{"formula": "KScTe2", "sg": "R-3m", "xc": "r2SCAN+D3(BJ)-ATM", "remark": "without LO-TO splitting", "highest optical phonon frequency at Γ [1/cm]": 243}
{"formula": "NiIrLa2", "sg": "R3m", "xc": "r2SCAN+D3(BJ)", "remark": "without LO-TO splitting", "highest optical phonon frequency at Γ [1/cm]": 264}
{"formula": "orthorhombic platinum silicide", "sg": "Pnma", "case": "-1.5% isotropic strain within the (100) plane", "xc": "HSE06", "remark": "without LO-TO splitting", "highest optical phonon frequency at Γ [1/cm]": 426}
{"formula": "Ca4As2HI", "sg": "R-3m", "xc": "r²SCAN", "remark": "without LO-TO splitting", "highest optical phonon frequency at Γ [1/cm]": 695}
{"formula": "ZnLiRbF6", "sg": "P312", "case": "+0.75% uniaxial strain parallel to [0001]", "xc": "PET-OMAD-S (machine-learned potential)", "remark": "without LO-TO splitting", "highest optical phonon frequency at Γ [1/cm]": 470}
{"formula": "BeZnCd4Te6", "sg": "Cm", "xc": "PBEsol", "remark": "without LO-TO splitting", "highest optical phonon frequency at Γ [1/cm]": 423}
{"formula": "Cu2MgSiSe4", "sg": "Pmn21", "case": "-2.4% uniaxial strain parallel to [010]", "xc": "PBEsol", "remark": "without LO-TO splitting", "highest optical phonon frequency at Γ [1/cm]": 418}
{"formula": "AuCs2I", "sg": "Cmcm", "xc": "PET-MAD-S 1.6 (machine-learned potential)", "remark": "without LO-TO splitting", "highest optical phonon frequency at Γ [1/cm]": 83}
{"formula": "SrIrF6", "sg": "R-3", "xc": "SevenNet-l3i5 (machine-learned potential)", "remark": "without LO-TO splitting", "highest optical phonon frequency at Γ [1/cm]": 621}
{"formula": "Ga2Sc", "sg": "P6/mmm", "xc": "r²SCAN", "remark": "without LO-TO splitting", "highest optical phonon frequency at Γ [1/cm]": 257}
{"formula": "Ni4PdSc", "sg": "F-43m", "case": "-1.5% uniaxial strain parallel to [110]", "xc": "SevenNet-0 (machine-learned potential)", "remark": "without LO-TO splitting", "highest optical phonon frequency at Γ [1/cm]": 336}
{"formula": "InTi2", "sg": "Cmcm", "case": "-1.5% isotropic strain within the (001) plane", "xc": "PBEsol", "remark": "without LO-TO splitting", "highest optical phonon frequency at Γ [1/cm]": 288}
{"formula": "indium monoselenide (InSe)", "sg": "C2/m", "xc": "vdW-DF2", "remark": "without LO-TO splitting", "highest optical phonon frequency at Γ [1/cm]": 190, "experiment": "InSe (gamma (layered), R3m): highest zone-centre phonon 227 cm⁻¹ (Raman)"}
{"formula": "SbNS2F6", "sg": "C2/m", "case": "at 3 GPa", "xc": "rVV10", "remark": "without LO-TO splitting", "highest optical phonon frequency at Γ [1/cm]": 1485}
{"formula": "Ag10InSn", "sg": "C2/m", "case": "-3% biaxial strain in the (001) plane", "xc": "PET-OMat-S (machine-learned potential)", "remark": "without LO-TO splitting", "highest optical phonon frequency at Γ [1/cm]": 156}
{"formula": "CoZr2Si2", "sg": "C2/m", "case": "+1.6% uniaxial deformation along [010], cell otherwise fixed", "xc": "PBEsol", "remark": "without LO-TO splitting", "highest optical phonon frequency at Γ [1/cm]": 412}
{"formula": "GaNiPdTi", "sg": "F-43m", "xc": "MACE-MPA-0 (machine-learned potential)", "remark": "without LO-TO splitting", "highest optical phonon frequency at Γ [1/cm]": 187}
{"formula": "CuAgZr4", "sg": "P4/mmm", "xc": "MACE-MPA-0 (machine-learned potential)", "remark": "without LO-TO splitting", "highest optical phonon frequency at Γ [1/cm]": 187}
{"formula": "α-tin selenide", "case": "+4.5% shear deformation between [010] and [100]", "xc": "optB88-vdW", "remark": "without LO-TO splitting", "highest optical phonon frequency at Γ [1/cm]": 175}
{"formula": "Mg5SSe4", "sg": "R3m", "xc": "HSE06", "remark": "without LO-TO splitting", "highest optical phonon frequency at Γ [1/cm]": 376}
{"formula": "ZrCaTeO6", "sg": "P312", "xc": "optPBE-vdW", "remark": "without LO-TO splitting", "highest optical phonon frequency at Γ [1/cm]": 635}
{"formula": "MgBa2Se2Cl2", "sg": "I4/mmm", "xc": "r²SCAN", "remark": "without LO-TO splitting", "highest optical phonon frequency at Γ [1/cm]": 295}
{"formula": "barium aluminum niobate (Ba2AlNbO6)", "sg": "Fm-3m", "case": "+2.4% uniaxial deformation along [111], cell otherwise fixed", "xc": "r²SCAN", "remark": "without LO-TO splitting", "highest optical phonon frequency at Γ [1/cm]": 736}
{"formula": "TiZr2HfO8", "sg": "P-42m", "case": "+1% isotropic strain within the (100) plane", "xc": "r²SCAN", "remark": "without LO-TO splitting", "highest optical phonon frequency at Γ [1/cm]": 738}
{"formula": "Pb5C2Ge2Sn", "sg": "R3m", "xc": "PET-MAD-S 1.6 (machine-learned potential)", "remark": "without LO-TO splitting", "highest optical phonon frequency at Γ [1/cm]": 468}
{"formula": "Al6N3PAs2", "sg": "P31m", "xc": "HSE06", "remark": "without LO-TO splitting", "highest optical phonon frequency at Γ [1/cm]": 664}
{"formula": "Ta2SiC", "sg": "Immm", "xc": "HISS", "remark": "without LO-TO splitting", "highest optical phonon frequency at Γ [1/cm]": 790}
{"formula": "AuCoPd2", "sg": "P4/mmm", "xc": "HSE06", "remark": "without LO-TO splitting", "highest optical phonon frequency at Γ [1/cm]": 235}
{"formula": "ReSSe", "sg": "C2/m", "xc": "optPBE-vdW", "remark": "without LO-TO splitting", "highest optical phonon frequency at Γ [1/cm]": 337}
{"formula": "Zr3MgC", "sg": "Pm-3m", "xc": "r²SCAN", "remark": "without LO-TO splitting", "highest optical phonon frequency at Γ [1/cm]": 558}
{"formula": "Cd2YSbO6", "sg": "R3", "case": "+2.25% shear deformation between [0001] and [11-20]", "xc": "PBEsol", "remark": "without LO-TO splitting", "highest optical phonon frequency at Γ [1/cm]": 689}
{"formula": "AlNi2Y2", "sg": "Immm", "xc": "PBEsol", "remark": "without LO-TO splitting", "highest optical phonon frequency at Γ [1/cm]": 307}